We ran GAM on Cr3Au5 (Cmmm, No. 65) (remark: not the ground state) and found that its magnetic moment is 1.6 μB/atom. We ran r²SCAN on LiLa2RuO6 (P21/c) (+2% uniaxial strain along [100]) and found that its largest single-site spin moment (m_max) is 2.020 Bohr magnetons, its total energy per atom referenced to zero strain is 2.194 meV per atom and its tension-positive uniaxial stress is 3.057 GPa. Experimentally, unstrained LiLa2RuO6 (P21/c) has an ordered moment of 2.2 μB (powder, for Ru, neutron diffraction).